Formula & Space group & System & Functional & Remark & Result & measured \\
\hline
wurtzite GaAs & #186 & biaxially strained by -1.5% in the (0001) plane & RPBE & - & calculated direct gap E$_{g}$,dir 0.185 eV & unstrained GaAs (zincblende, F-43m): band gap = 1.42 eV (300 K, spectroscopic ellipsometry) \\
WMo2N3 & P63/mmc & -0.8% biaxial strain in the (0001) plane & DFT-PBEsol & - & out-of-plane strain ε$_{⊥}$ for the (0001) orientation 0.477 % & - \\
TiHfO$_{4}$ & #166 & 5 GPa & DFT-PBEsol & - & atomic volume 10 Å3/atom & - \\
Hf$_{4}$CN$_{3}$ & #47 & under uniaxial strain of -1.2% in the [001] direction & SevenNet-l3i5 (machine-learned potential) & - & strain energy per atom 1.694 meV atom⁻¹; uniaxial normal stress (compression negative) -3.797 GPa & - \\
GeC & #186 & lattice parameters set to SiC values & DFT-PBE & - & static dielectric constant 10 & - \\
zinc-blende CoN & - & - & DFT-r2SCAN & - & atomic volume 9 Å3/atom & - \\
PbZnSeTe & P3m1 & on the lattice of PbCdSeTe & DFT-PBE & - & conduction-band effective mass 0.18 m0 & - \\
MnHgTe2 & P-4m2 & - & DFT-PBEsol & not the ground state; doubtful & N(E) within ~0.2 eV of E$_{F}$ 0.151 states/eV per atom; spin polarization around the Fermi energy -1.25 % & - \\
SnSSe & - & freestanding sheet, both in-plane lattice constants changed by +4.8% & DFT-PBEsol & doubtful & ionization potential 6.5 eV & - \\
CoNiSi2 & Pmc21 & - & DFT-PBE & - & cell parameter a 3.128 Å; cell length b 5.829 Å; lattice parameter c 5.246 Å; calculated density 6.035 g/cm^3; mean nearest-neighbour distance 2.279 Å; minimum first-shell coordination distance d$_{min}$ of Ni 2.301 Å & - \\
NiPt$_{3}$Ti$_{4}$Ge$_{4}$ & #160 & - & optB88-vdW & doubtful: it includes the strain energy of another functional's geometry & E$_{f}$ -0.8 eV/atom & - \\
Mo$_{2}$W$_{2}$S$_{3}$Te$_{5}$ & #6 & - & PBE0@PBE & doubtful: the step to a band edge, which was taken from another method's bands, may not hold here & calculated direct gap E$_{g}$,dir 1.446 eV & - \\